crystal & symmetry & system & experiment & theory & remark & result \\
\hline
Ni$_5$AlP(101) surface & P4/mmm, tetragonal & spin-paired calculation & - & DFT (r2SCAN) & - & vacuum work function 4.47 eV \\
LiCu$_2$PS$_4$ & Pmn2$_1$, orthorhombic & - & - & DFT (r2SCAN) & - & bulk elastic modulus 64 GPa \\
Cs$_6$Ag$_3$BiTa$_2$Te$_{12}$ & C2/c, monoclinic & - & - & r2SCAN+rVV10 & - & mean atomic volume 40.1 Å³/atom \\
Ga$_2$SiO$_5$ & Pnnm, orthorhombic & - & - & hybrid DFT (HSE06) & - & formation energy per atom -2.31 eV per atom \\
Ga$_2$Al$_7$ & Immm, orthorhombic & - & - & DFT (r2SCAN) & - & total magnetic moment per atom 0.00 Bohr magnetons per atom \\
MgPt3 & R-3m & (0001) surface & - & DFT (r2SCAN) & - & surface energy 1.41 J/m² \\
Na$_3$Pt & P6$_3$/mmc, hexagonal & compare: elements & - & DFT (PBEsol) & - & PBEsol equilibrium volume 23.57 Å³/atom; E$_f$ (PBEsol) 0.032 eV per atom \\
Sc$_3$Zr$_5$N$_8$ & R$\bar{3}$m, rhombohedral & - & - & DFT (r2SCAN) & - & bulk elastic modulus 244 GPa \\
Fr$_3$SbTe$_3$ & Pnma, orthorhombic & - & - & hybrid DFT (HSE06) & - & calculated smallest direct gap 1.90 eV \\
GdCd7Zn8AsTe7Se8 & Cm & - & - & hybrid DFT (HSE06) & - & calculated energy gap 1.78 eV \\
Cu$_3$S$_4$ & Fd$\bar{3}$m, cubic & - & - & DFT (r2SCAN) & - & bulk elastic modulus 100 GPa \\
LiB24N24 & P-31m & - & - & r2SCAN+D4 & - & density ρ 2.34 g/cc; formation energy with respect to competing phases 30 meV atom⁻¹ \\
HfW$_3$Cl$_{10}$ & Pnnm, orthorhombic & - & - & r2SCAN+rVV10 & - & total magnetic moment per atom 0.00 Bohr magnetons per atom \\
FeTi$_3$TaO$_{10}$ & Fdd2, orthorhombic & - & - & r2SCAN+U & - & G-modulus 59 GPa; Young's modulus 160 GPa \\
Cs$_{13}$LiMgGe$_{16}$(010) surface & P2$_1$/c, monoclinic & - & - & DFT (r2SCAN) & perhaps lowered by a distortion & surface energy 0.23 J/m² \\
LaYAl2O6 & Pbcm & - & - & DFT (r2SCAN) & - & G-modulus 125 GPa; Young's modulus 311 GPa \\
Cd(OH)F (cadmium hydroxyfluoride) & Pnma, orthorhombic & (010) facet, atoms: as cut, against: Si & - & band alignment (HSE06, as a correction to r2SCAN+rVV10) & - & HSE06 electron injection barrier from Si 0.31 eV; VBO relative to Si (HSE06, positive for a VBM below that of Si) 2.31 eV; HSE06 carrier barrier min(ΔE$_c$, ΔE$_v$) from Si 0.31 eV \\
CaAg & Cmcm, orthorhombic & - & formation enthalpy = -56 kJ/mol (alpha-TlI type, solution calorimetry) & DFT (r2SCAN) & - & formation energy per atom -0.31 eV per atom \\
Sc2Os & Pnma & (010) surface & - & DFT (r2SCAN) & - & vacuum work function 3.28 eV \\
HfZnGa$_2$ & I4/mmm, tetragonal & - & - & DFT (r2SCAN) & - & density ρ 9.66 g/cc; formation energy with respect to competing phases 69 meV atom⁻¹; atomization energy per atom 3.73 eV per atom; D(E$_F$) 0.26 per eV per atom \\
Ti$_2$RuIr$_2$Ge$_2$ & I$\bar{4}$2d, tetragonal & - & - & DD-RSH-CAM with spin-orbit coupling & - & calculated E$_g$^dir − E$_g$ (DD-RSH-CAM) 0.00 eV \\
CaPd$_4$Al(0001) surface & P6/mmm, hexagonal & - & - & DFT (r2SCAN) & - & surface energy 1.39 J/m² \\
GaTaW8Se3S15 & P3m1 & - & - & r2SCAN+rVV10 & - & formation energy per atom -0.84 eV per atom \\
NbTe$_2$Br$_2$(001) surface & C2/m, monoclinic & - & - & r2SCAN+D4 & - & surface energy 0.09 J/m² \\
TmCuO$_2$ & P6$_3$/mmc, hexagonal & - & - & hybrid DFT (HSE06) & 4f levels left out & calculated smallest direct gap 4.10 eV; calculated E$_g$ (with SOC) 3.97 eV \\
Mg8Hg3TcTe12 & P1 & - & - & r2SCANh & - & largest local moment 3.63 μB; saturation magnetisation μ_0M_s 0.00 T; magnetic energy difference ΔE = E$_{other}$ − E$_{FM}$ (lowest-energy other order) -1 meV per magnetic atom \\
BiCuF$_8$ & C2/m, monoclinic & - & - & HSE06+D3 & - & calculated E$_g$ (with SOC) 2.82 eV; density ρ 5.14 g/cc; formation energy with respect to competing phases 103 meV atom⁻¹ \\
VNiB$_3$(113) surface & Pmma, orthorhombic & spin-paired calculation & - & DFT (r2SCAN) & - & surface energy 2.01 J/m² \\
PtMo$_2$N$_3$(11$\bar{2}$0) surface & P$\bar{6}$m2, hexagonal & - & - & DFT (r2SCAN) & - & vacuum work function 4.24 eV \\
Bi$_2$MgTe$_4$(130) surface & Cmc2$_1$, orthorhombic & - & - & r2SCAN+rVV10 & - & surface energy 0.42 J/m² \\
CsV8MoSn6Sb5 & Cmmm & - & - & r2SCAN+rVV10 & - & largest local moment 1.15 μB; saturation magnetisation μ_0M_s 0.00 T; magnitude of the spin polarization at the Fermi level 0.00 % \\
Ba8Bi2O11 & P-1 & (001) surface & - & DFT (r2SCAN) & on (001), next to Ba, Bi and O & final-state energy for H$_2$ dissociation onto adjacent sites (r2SCAN) -0.57 eV \\